First-principles data

CsRbBr2 [P4/mmm] by PBE → modulus of rigidity (Hill average) 5.64 GPa, isotropic Young's modulus in the Voigt–Reuss–Hill (VRH) scheme 14.47 GPa, highest Γ-point phonon frequency of the simulation cell 82.46 cm-1, E_mix (ref. RbBr and CsBr, both Fm-3m) 9.438 meV/atom, Poisson's ratio from the Hill-averaged bulk and shear moduli 0.282, speed of sound (longitudinal, polycrystalline) 2.363 km/s
HgMgS2 [P3m1] by GLLB-SC → electron band mass 0.17 m₀
D022 Al3V [I4/mmm] by PBEsol → elastic tensor component C33 276.2 GPa, elastic tensor component C44 107.3 GPa, Poisson's ratio from the Hill-averaged bulk and shear moduli 0.178, speed of sound (longitudinal, polycrystalline) 8.390 km/s, speed of sound (shear waves, polycrystal) 5.252 km/s, elastic Debye temperature θ_D 707.6 K
rock-salt TiC [Fm-3m] by r2SCAN → V/N 10.1 A^3/atom; vs experiment: volume = 10.13 Å³/atom (diffraction)
T2-Al2C2Mg [P-3m1], [11-20] axis strained uniaxially by -2% by PET-OMat-S (machine-learned potential) → average lattice thermal conductivity at 300 K 17.57 W/mK, basal-plane (⊥ c) lattice thermal conductivity at T = 300 K 19.58 W/mK, c-axis lattice thermal conductivity at 300 K 13.57 W/mK, direction-averaged lattice contribution to the thermal conductivity at 300 K with every element isotopically pure 18.08 W/mK
CNb [Fm-3m], lattice fixed to that of VC by PBEsol (remark: without LO-TO splitting) → highest phonon wavenumber at q = 0 (without LO–TO splitting) 790 cm-1
Ca3SiN [Pm-3m] by r2SCAN → DOS within ~0.2 eV of E_F 0.729 states/eV per atom
SeZn, at 0.5 GPa by PBEsol → cell parameter a 5.616 angstrom, mass per unit volume 5.412 g/cm³, mean nearest-neighbour (NN) spacing 2.432 angstrom, shortest center-to-vertex distance in the Zn coordination polyhedron 2.432 angstrom, distance from zinc to the furthest atom in its first coordination sphere 2.432 angstrom, dilatation ΔV/V -0.720 %; vs experiment: SeZn (F-43m) at ambient pressure: density = 5.266 g/cm³; SeZn (zincblende, F-43m) at ambient pressure: a = 5.67 Å (300 K)
ZrTi3Ni4Sn4 [P-43m] by PBEsol → V/N 17.3 A^3/atom
CNbTa [P3m1] by PBEsol → bulk modulus K 253 GPa
Ag3Sn [Pm-3m] by PET-OMAD-S (machine-learned potential) (remark: without LO-TO splitting) → highest phonon wavenumber at q = 0 (without LO–TO splitting) 162 cm-1
B1 SSc, (111) in-plane biaxial strain of +3% by PBEsol → DOS within ~0.2 eV of E_F 0.504 states/eV per atom, mean Fermi speed 7.344 10⁵ m/s, direction-averaged Drude plasma frequency 6.518 eV, basal-plane Drude plasma energy ħω_p 6.484 eV, c-axis Drude plasma frequency 6.585 eV, direction-averaged ρλ 9.009 10⁻¹⁶ Ω m²